First-principles data

formula	space group	system	lab value	functional	remark	result
strontium bismuth oxide (SrBi2O6)	P-31m	Ru atom occupying a Bi lattice site, 6.25% Ru	undoped SrBi2O6 (P-31m): optical gap 2.0 eV (diffuse reflectance)	rMS-RPBEl	-	theoretical largest spacing between adjacent energy levels near the Fermi level 0.920 eV; theoretical energy gap between occupied and unoccupied states 0.920 eV
Ag2CdGeS4	Pmn21	-	Ag2CdGeS4 (Pna21): band gap 2.32 eV (UV/vis/NIR diffuse reflectance)	SCAN+rVV10	-	theoretical largest spacing between adjacent energy levels near the Fermi level 0.930 eV; theoretical energy gap between occupied and unoccupied states 0.930 eV
ordered ZnS0.5Te0.5	P3m1	neutral Te vacancy defect (site 3 of 4), 48-atom cell	undoped ZnS0.5Te0.5 (alloy): band gap 2.36 eV	HSE06	-	theoretical largest spacing between adjacent energy levels near the Fermi level 1.183 eV; theoretical energy gap between occupied and unoccupied states 1.183 eV
scheelite calcium tungstate	-	Cd atom occupying a Ca lattice site, 1 in 8	-	DD-r²SCANH	-	theoretical largest spacing between adjacent energy levels near the Fermi level 6.721 eV; theoretical energy gap between occupied and unoccupied states 6.721 eV
HgZn2Te3	Cm	neutral Zn vacancy, 30-atom cell	-	LDA	-	theoretical largest spacing between adjacent energy levels near the Fermi level 0.722 eV; theoretical energy gap between occupied and unoccupied states 0.000 eV
H2CdO2	Cm	Zn atom occupying a Cd lattice site, 1 in 6	H2CdO2 (P-3m1): band gap 4.45 eV (nanostructure, 40 nm, optical absorption)	HSE06	-	theoretical largest spacing between adjacent energy levels near the Fermi level 3.530 eV; theoretical energy gap between occupied and unoccupied states 3.530 eV
chalcopyrite cadmium germanium arsenide	I-42d	-	band gap 0.53 eV (chalcopyrite, 298 K)	PBE0-1/3	-	theoretical largest spacing between adjacent energy levels near the Fermi level 1.510 eV; theoretical energy gap between occupied and unoccupied states 1.510 eV
ordered GaP0.5As0.5	Pmc21	-	GaP0.5As0.5 (alloy, F-43m): band gap 2.0 eV (300 K)	N12	-	theoretical largest spacing between adjacent energy levels near the Fermi level 1.105 eV; theoretical energy gap between occupied and unoccupied states 1.105 eV
ordered W2SnTe0.25S3.75Se2	P1	-	-	B1WC	-	theoretical largest spacing between adjacent energy levels near the Fermi level 1.015 eV; theoretical energy gap between occupied and unoccupied states 1.015 eV
B4PAs2Sb	R3m	neutral antisite Sb on the P sublattice, 32-atom cell	-	HSEsol	-	theoretical largest spacing between adjacent energy levels near the Fermi level 1.158 eV; theoretical energy gap between occupied and unoccupied states 1.158 eV
cubic antiperovskite Sr3NBi	-	-	optical gap 0.89 eV (at an unstated temperature, by diffuse reflectance, on a powder)	evGW0@PBEsol	-	theoretical largest spacing between adjacent energy levels near the Fermi level 0.414 eV; theoretical energy gap between occupied and unoccupied states 0.414 eV
pyrochlore indium disilicate	-	Li atom occupying a Si lattice site, 1 in 8	-	r²SCAN+rVV10	-	theoretical largest spacing between adjacent energy levels near the Fermi level 2.265 eV; theoretical energy gap between occupied and unoccupied states 0.000 eV
ordered In0.8Ga0.2P0.6Sb0.4	I-4m2	neutral antisite Sb on the P sublattice (next to 4 In), 30-atom cell	-	GW (G0W0@r²SCAN)	-	theoretical largest spacing between adjacent energy levels near the Fermi level 0.695 eV; theoretical energy gap between occupied and unoccupied states 0.695 eV
ZnGa4As4S	R3m	Te atom occupying an As lattice site (site 3 of 4), 1 in 16	-	HSE06	-	theoretical largest spacing between adjacent energy levels near the Fermi level 1.227 eV; theoretical energy gap between occupied and unoccupied states 0.000 eV
Sr2CoZnO2Se2	Cm	-	-	HSE06	-	theoretical largest spacing between adjacent energy levels near the Fermi level 3.039 eV; theoretical energy gap between occupied and unoccupied states 3.039 eV; maximum local spin moment 2.421 μB
strontium aluminum phosphide (SrAl2P2)	P63/mmc	Ga atom occupying an Al lattice site, 1 in 12	-	r²SCAN50	doubtful	theoretical largest spacing between adjacent energy levels near the Fermi level 2.578 eV
cubic spinel cadmium indate	-	Cu atom occupying an In lattice site, 1 in 8	-	PBEsol	-	theoretical largest spacing between adjacent energy levels near the Fermi level 0.266 eV; theoretical energy gap between occupied and unoccupied states 0.266 eV
tin disulfide	R-3m	Ge atom occupying a Sn lattice site (site 1 of 2), 1 in 12	SnS2 (P-3m1): band gap 2.21 eV (single crystal, grown by chemical vapor transport)	HSE06	-	theoretical largest spacing between adjacent energy levels near the Fermi level 1.981 eV; theoretical energy gap between occupied and unoccupied states 1.981 eV
ordered BaSe1.5S0.5	P1	-	-	r2SCAN	doubtful: differences from other cells or methods may come from unequal k-meshes, smearings or other settings	theoretical largest spacing between adjacent energy levels near the Fermi level 1.067 eV; theoretical energy gap between occupied and unoccupied states 1.067 eV
BaHOBr	Pnma	Te atom occupying a Br lattice site, 1 in 8	-	r²SCAN0	-	theoretical largest spacing between adjacent energy levels near the Fermi level 2.809 eV; theoretical energy gap between occupied and unoccupied states 2.469 eV; net magnetic moment of the simulation cell (spin only) 1 μB; maximum local spin moment 0.581 μB
MgAl2O4	Cmcm	Sb substituting for Mg, 1 in 10	-	evGW0@r²SCAN	doubtful	theoretical largest spacing between adjacent energy levels near the Fermi level 3.038 eV
hafnium tin sulfide (HfSnS4)	P-3m1	-	-	ωB97X	-	theoretical largest spacing between adjacent energy levels near the Fermi level 6.463 eV; theoretical energy gap between occupied and unoccupied states 6.463 eV
KMnSbCl6	P312	-	-	r2SCAN	-	theoretical largest spacing between adjacent energy levels near the Fermi level 3.514 eV; theoretical energy gap between occupied and unoccupied states 3.514 eV
Ba2Cu2SSe2	C2/m	-	-	HISS	-	theoretical largest spacing between adjacent energy levels near the Fermi level 2.320 eV; theoretical energy gap between occupied and unoccupied states 2.320 eV